| crystal | symmetry | system | functional | remark | result | lab value |
|---|---|---|---|---|---|---|
| ordered ZrIn0.5Al0.5 | I-4m2 | (100) surface plane, 10.4 Å thick film | HSE06 hybrid DFT | - | computed band gap 0.00 eV | - |
| Cu3SiTe4 | I-42m | Co atom occupying a Cu lattice site (site 2 of 2), 1 out of 12 | DFT-LDA | - | density of states N(E) averaged over approximately EF ± 0.4 eV 0.460 states/eV per atom; spin polarisation near the Fermi level -6.88 %; total spin moment per cell 2.282 μ_B; maximum spin magnetic moment on a single atom 1.755 μ_B | - |
| Ba2LaTi3O9 | P2/m | Mo atom occupying a Ti lattice site (site 2 of 2), 1 out of 6 | HSE06 hybrid DFT | - | density of states N(E) averaged over approximately EF ± 0.4 eV 0.107 states/eV per atom; spin polarisation near the Fermi level -82.49 %; total spin moment per cell 2 μ_B; maximum spin magnetic moment on a single atom 1.622 μ_B | - |
| KNa2Ag3P2 | R-3m | neutral Na antisite on the K site, 32-atom host supercell | DFT (PBEsol) | - | computed largest energy gap near the Fermi level 0.284 eV; computed energy of the lowest unoccupied state relative to the highest occupied state 0.284 eV | - |
| Fr4TeO5 | I4 | Ta substituting for Te, 1 in 4 | r2SCAN meta-GGA | doubtful: the cell's symmetry or starting geometry may have kept it from a lower structure | substitution energy E_sub -5.27 eV | - |
| Heusler TiCu2In | Fm-3m | neutral In monovacancy, 32-atom supercell, elemental reference states | r2SCAN meta-GGA | - | E_f 2.12 eV | - |
| MnFe3N4 | I-42m | - | r2SCAN meta-GGA | - | cell length a 4.195 angstrom; unit cell dimension c 8.443 angstrom | - |
| beta-cristobalite SiO2 | I-42d | Br atom occupying an O lattice site, 1 out of 16 | HSE06 hybrid DFT | - | computed largest energy gap near the Fermi level 3.745 eV; computed energy of the lowest unoccupied state relative to the highest occupied state 1.776 eV; total spin moment per cell 1 μ_B; maximum spin magnetic moment on a single atom 0.085 μ_B | undoped SiO2 (quartz, P3121): band gap 9.0 eV (approximate) |
| Mn2Cl2BrI | Cm | neutral I monovacancy, 24-atom supercell, elemental reference states | r2SCAN meta-GGA | doubtful: it includes the strain energy of another functional's geometry | E_f 2.87 eV | - |
| Sc2CoAl8 | P4/mmm | neutral C interstitial, 33-atom cell | r2SCAN meta-GGA | - | density of states N(E) averaged over approximately EF ± 0.4 eV 0.288 states/eV per atom | - |
| BaB2GeO6 | R-3 | P atom occupying an O lattice site, 1 out of 24 | r2SCAN meta-GGA | - | substitution energy E_sub 6.93 eV | - |
| Zr2In | P6_3/mmc | (11-20) surface plane, 10.0 Å thick film | vdW-DF3-opt1 | - | specific surface energy 1.66 J/m^2 | - |
| Zr2ZnN | Cmcm | (100) surface, 6.5 Å film | r2SCAN meta-GGA | doubtful: the cells may differ in a second way, such as a distortion that only some of them made, so their differences needn't come from the stated change | specific surface energy 2.10 J/m^2 | - |
| ordered Cd0.75Zn0.25O | Cmmm | - | HSE06 hybrid DFT | - | computed largest energy gap near the Fermi level 0.918 eV; computed energy of the lowest unoccupied state relative to the highest occupied state 0.918 eV | Cd0.75Zn0.25O (alloy, Fm-3m): optical gap 2.8 eV |
| La2RhBi4 | P-4m2 | Si atom occupying a Bi lattice site (site 2 of 3), 1 out of 16 | r2SCAN+SOC | - | density of states N(E) averaged over approximately EF ± 0.4 eV 0.669 states/eV per atom | - |
| alpha-AgGaO2 | - | Cr atom occupying a Ga lattice site, 14.3% Cr substitution | HSE06 hybrid DFT | - | cell length a 3.004 angstrom; unit cell dimension c 18.55 angstrom; ⟨dNN⟩ (dopant site, 6-fold coordination) 2.000 angstrom; volume change per atom 0.062 % | - |